Simulation summary

Sc4As3S (Cmmm), +2% biaxial strain in the (001) plane; HISS; atomic volume 20.2 Å³/atom
Li2NaSb (#160); DFT-PBEsol; theoretical lowest direct band-gap energy E_dir 0.536 eV
Cd3Mg3Sn2Zn4 (#139); DFT-r2SCAN; D_calc 6.343 g/cm³; ⟨dNN⟩ 2.886 Å; lattice parameter a 4.313 Å; unit-cell edge length c 25.59 Å; average distance between Mg and its 8 nearest neighbours 2.976 Å; average distance between Cd and its 8 nearest neighbours 2.919 Å
Cd2Mg3S2Te3 (#160), ε_biax = +1% in the (0001) plane; PET-MAD-S 1.6 (machine-learned potential); strain-induced change in total energy 1.355 meV atom⁻¹; average of the two in-plane principal stresses (tension taken as positive) 0.734 GPa
AgCuSe4SiZn (#82); DFT-PBEsol; atomic volume 22.1 Å³/atom
ClSeV (#11); rVV10 (remark: doubtful: the run may have ended in a false, metastable or unconverged electronic or spin state); magnetic moment 0.11 μB per atom
At3BrN4Sn4 (#42); r2SCAN+D3(BJ); lowest zone-center optical phonon frequency (negative if imaginary) 32.57 cm^-1
Al2As2In3P3 (#160); DFT-PBEsol; reciprocal of the direction-averaged inverse hole effective mass 0.168 m_0; G_VRH 34.17 GPa; Hill Young's modulus EH 87.91 GPa; elastic constant C11 120.5 GPa; elastic constant C12 45.51 GPa
FeV3 (#223), ε_biax = -2.25% in the (001) plane; DFT-PBEsol (remark: without LO-TO splitting); highest Γ-point phonon frequency 384 cm^-1
B4Ti3 (#71); DFT-HSE06; atomic volume 9.5 Å³/atom
Sb4Se5Te (#8); BEEF-vdW (remark: without LO-TO splitting); highest Γ-point phonon frequency 193 cm^-1
As2Mg (#98); r2SCAN+rVV10; reciprocal of the direction-averaged inverse hole effective mass 0.317 m_0
KIrS2 (R3m); GW (G0W0@HSE06); theoretical lowest direct band-gap energy E_dir 2.601 eV
S2SeZn3 (#160), ε_biax = +4.5% in the (0001) plane; DSH; theoretical band gap Eg 3.05 eV
B4As3P (Cm); GFN1-xTB (tight binding); atomic volume 12.8 Å³/atom
AsGe2PRu4Sr2 (#38), ε_biax = +1% in the (100) plane; rev-vdW-DF2; theoretical band gap Eg 0.00 eV
ThCr2Si2-type GdIr2Si2, ε_biax = +1% in the (001) plane; DFT-PBEsol; lattice parameter a 4.085 Å; unit-cell edge length c 9.896 Å; D_calc 12.03 g/cm³; ⟨dNN⟩ 2.547 Å; min. Si–1NN distance 2.401 Å; longest Si bond length in the first coordination shell 2.424 Å; vs measured: unstrained GdIr2Si2 (I4/mmm): a = 4.06, c = 9.93 Å (X-ray diffraction)
HfNb2Te6 (P-31m); vdW-DF-cx; atomic volume 26.5 Å³/atom
BeBr3Cs (#36); EV93; mean high-frequency relative permittivity 2.780; n∞ (orientational average) 1.667
zirconium(IV) nitride (#166), (0001) plane strained biaxially by +1.6%, remaining dimensions unchanged; evGW0@r2SCAN; theoretical lowest direct band-gap energy E_dir 1.654 eV; vs measured: unstrained Zr3N4 (cubic Th3P4 type, I-43d): band gap 1.6 eV (direct; spectroscopy combined with theory, soft X-ray spectroscopy)
AlInPSb (#160), keeping the InAlAsSb lattice; HISS; theoretical band gap Eg 0.55 eV
S2Se3Sn5 (#139); r2SCAN+rVV10+SOC; atomic volume 25.7 Å³/atom
F2GePb2Te2 (#115), keeping the Ba2GeTe2F2 lattice; PET-MAD-S 1.6 (machine-learned potential) (remark: without LO-TO splitting); highest Γ-point phonon frequency 199 cm^-1
AlCu2GaZr2 (#187); MACE-MPA-0 (machine-learned potential) (remark: without LO-TO splitting); highest Γ-point phonon frequency 320 cm^-1